DFT results

Ti$_{2}$P (titanium phosphide) in Pnma / r2SCAN meta-GGA / permittivity at 633 nm (ε1): 1.5 / permittivity at 633 nm (ε2): 20
OsTl$_{2}$O$_{2}$F$_{4}$ in C2/m / HSE06 hybrid DFT / theoretical least direct gap: 2.87 eV / theoretical band gap with spin-orbit coupling: 2.71 eV / theoretical least direct gap with spin-orbit coupling: 2.82 eV
Ti-Fe-Co compound Ti$_{8}$FeCo$_{2}$ in C2/m / r2SCAN meta-GGA / field gradient Vzz (Fe): 3.69 ×10²¹ V/m² / field gradient's asymmetry (Fe): 0.15 / field gradient Vzz (Co): 6.07 ×10²¹ V/m² / field gradient's asymmetry (Co): 0.28 / quadrupole coupling size (Co): 61.7 MHz / highest NQR line (Co): 13.1 MHz
Li$_{3}$PbMnO$_{6}$ (lithium lead manganese oxide) in P1 / r2SCAN shifted to the HSE06 gap / theoretical onset above band gap: 0.13 eV / onset of direct absorption at 10 per μm: 1.65 eV / direct absorption at 589 nm: 10 per μm / efficiency of an ideal solar cell 0.5 μm thick by direct absorption: 27.2 %
RbCdSb (rubidium cadmium antimonide) in P4/nmm / r2SCAN+rVV10 / states at Fermi level with spin-orbit coupling: 0.05 per eV per atom
Fe-Ir-Ga compound FeIr$_{4}$Ga$_{3}$ in P4/mmm / r2SCAN meta-GGA / magnetisation: 0.48 T / spin polarisation at Fermi level: -39 %
PbCs$_{2}$IBrCl$_{2}$ in I4mm / r2SCAN+rVV10 / nearest neighbours (Pb–Cl): 2.81 Å / nearest neighbours (Pb–Br): 2.96 Å / nearest neighbours (Pb–I): 3.23 Å / nearest neighbours (Cs–Br): 3.65 Å / nearest neighbours (Cs–Cl): 3.66 Å
Al$_{2}$CrS$_{4}$ (aluminum chromium sulfide) in P-1 / r2SCAN meta-GGA / theoretical band gap: 0.6 eV
FeAgP$_{2}$O$_{7}$ in P2$_{1}$/c / r2SCAN+U shifted to the HSE06 gap / refractive index at 589 nm (nearly perpendicular to the bc plane): 1.83 / refractive index at 589 nm (at 8° from c): 1.85 / refractive index at 589 nm (along b): 1.85
C$_{3}$H$_{6}$Br$_{2}$Cu$_{2}$N$_{6}$ in P2$_{1}$/m / r2SCAN+rVV10 / electrons per atom (filled shells, H 1s): 0.4 / band centre from the valence band top (filled shells, H 1s): -8.75 eV / electrons per atom (filled shells, Br 4p): 5.5 / band centre from the valence band top (filled shells, Br 4p): -3.77 eV
Ca2NiWO6 in P21/c / r2SCAN+U / Neel temperature: 24 K / mean field temperature: 37 K / Curie Weiss temperature: -42 K / magnon bandwidth: 10 meV / fastest magnon speed: 6.8 km/s [measured: Néel temperature 52.5 K (by magnetic susceptibility, on a polycrystal)]
Zr-Nb-Ir compound Zr$_{3}$Nb$_{2}$Ir$_{3}$ in P6$_{3}$/mcm / r2SCAN meta-GGA / mean Bader basin volume (Zr): 15.7 Å³ / mean Bader basin volume (Nb): 13.5 Å³ / mean Bader basin volume (Ir): 24.5 Å³